Formula & Space group & System & experiment & Method & Remark & Result \\
\hline
CuAl2-type FeGe2 & - & +2.4% biaxial strain parallel to (110) & unstrained FeGe2 (I4/mcm): ordered moment = 1 μB (for Fe, 4.2 K, approximate) & HSEsol & - & density of states within about 0.2 eV of the Fermi level 0.240 states/eV per atom; spin polarisation near the Fermi level 33.81 %; largest spin moment on one atom 2.642 μB; energy relative to the unstrained cell 12.59 meV/atom; mean in-plane stress, positive in tension 5.273 GPa \\
HfZrV2Si2 & I4mm & on the lattice of HfZrNb2Si2 & - & MS0 & - & density of states within about 0.2 eV of the Fermi level 0.560 states/eV per atom \\
Pb2GeSn & P3m1 & - & - & DFT-HSE06 & - & density of states within about 0.2 eV of the Fermi level 0.113 states/eV per atom; shear modulus (Hill average) 18.29 GPa; Young's modulus (Hill average) 47.26 GPa; elastic constant C11 62.95 GPa; elastic constant C12 28.89 GPa; elastic constant C13 21.43 GPa \\
Ti2Rh & I4/mmm & -3.6% biaxial strain parallel to (001) & - & LAK & doubtful: the average over energy may be far from the value at the Fermi level itself, and can even change the other way & density of states within about 0.2 eV of the Fermi level 0.454 states/eV per atom \\
TiV2C2 & R-3m & - & - & DFT-r2SCAN & - & density of states within about 0.2 eV of the Fermi level 0.334 states/eV per atom \\
La4CuIn3 & Pmm2 & uniaxial [010] strain of +0.5% & - & HISS+SOC & - & density of states within about 0.2 eV of the Fermi level 0.667 states/eV per atom \\
A15 Ti3Ir & - & +1.2% biaxial strain parallel to (001) & - & DFT-r2SCAN & - & density of states within about 0.2 eV of the Fermi level 1.209 states/eV per atom; energy relative to the unstrained cell -0.081 meV/atom; mean in-plane stress, positive in tension 0.497 GPa \\
L12 Cu3Al & - & - & - & DFT-HSE06 & - & density of states within about 0.2 eV of the Fermi level 0.234 states/eV per atom; mean Fermi velocity 13.72 10⁵ m/s \\
TaAl5 & Amm2 & - & - & SCAN & - & density of states within about 0.2 eV of the Fermi level 0.342 states/eV per atom \\
B19 VPt & - & - & - & DFT-r2SCAN & doubtful: the average over energy may be far from the value at the Fermi level itself, and can even change the other way & density of states within about 0.2 eV of the Fermi level 0.954 states/eV per atom \\
Zr3S2Se4 & P-3m1 & cell parameters taken from Pt3S2Se4 & - & HSE06+D3(BJ) & doubtful: it relaxed to a cell whose proportions differ from the given one's by over 8% & density of states within about 0.2 eV of the Fermi level 0.105 states/eV per atom \\
Ti3InB & Pm-3m & - & - & DFT (LDA) & - & density of states within about 0.2 eV of the Fermi level 0.740 states/eV per atom \\
Nb2Cu & P21/m & on the lattice of V2Cu & - & r²SCAN+SOC & - & density of states within about 0.2 eV of the Fermi level 0.502 states/eV per atom \\
Cu2SnTe3 & Imm2 & +3% (010) biaxial strain, out-of-plane dimension fixed & - & DFT-r2SCAN & - & density of states within about 0.2 eV of the Fermi level 0.133 states/eV per atom; energy relative to the unstrained cell 18.07 meV/atom; mean in-plane stress, positive in tension 3.120 GPa \\
Y4AsP2Se & P2/m & -1.5% biaxial strain in the (001) plane & - & DFT-PBEsol & - & density of states within about 0.2 eV of the Fermi level 0.207 states/eV per atom; energy relative to the unstrained cell 5.197 meV/atom; mean in-plane stress, positive in tension -2.485 GPa \\
V3Ni2 & I4/mmm & uniaxial [001] strain of -1% & - & r²SCAN+rVV10 & - & density of states within about 0.2 eV of the Fermi level 0.881 states/eV per atom; energy relative to the unstrained cell 1.245 meV/atom; uniaxial stress, positive in tension -3.148 GPa \\
TiW2C2 & Immm & cell parameters taken from TiNb2C2 & - & r²SCAN+rVV10 & - & density of states within about 0.2 eV of the Fermi level 0.449 states/eV per atom \\
TlIrTe2 & P-3m1 & cell parameters taken from KIrTe2 & - & DFT-HSE06 & - & density of states within about 0.2 eV of the Fermi level 0.134 states/eV per atom \\
Sc2RuPt & P4/mmm & +3% (100) biaxial strain, out-of-plane dimension fixed & - & SOGGA & doubtful & density of states within about 0.2 eV of the Fermi level 0.242 states/eV per atom; mean Fermi velocity 5.142 10⁵ m/s \\
Sc3Ru2Cu & P4/mmm & cell parameters taken from Ti3Ru2Cu & - & HSE12 & - & density of states within about 0.2 eV of the Fermi level 0.432 states/eV per atom \\
V2CGe MAX phase & - & +2.25% shear deformation between [1-100] and [11-20] & - & DFT-r2SCAN & - & density of states within about 0.2 eV of the Fermi level 0.602 states/eV per atom; energy relative to the unstrained cell 1.684 meV/atom; shear stress 2.040 GPa \\
Cd2Zn3 & P-3m1 & - & - & WC & - & density of states within about 0.2 eV of the Fermi level 0.234 states/eV per atom \\
Fe2P & I4/mcm & - & Fe2P (P-62m): ordered moment = 0.92 μB (single crystal, for Fe, 77 K, polarized neutron diffraction at liquid-nitrogen temperature) & DFT-r2SCAN & - & density of states within about 0.2 eV of the Fermi level 0.922 states/eV per atom; spin polarisation near the Fermi level -55.68 %; largest spin moment on one atom 2.251 μB \\
Be5Sc & P6/mmm & - & - & HISS & - & density of states within about 0.2 eV of the Fermi level 0.183 states/eV per atom \\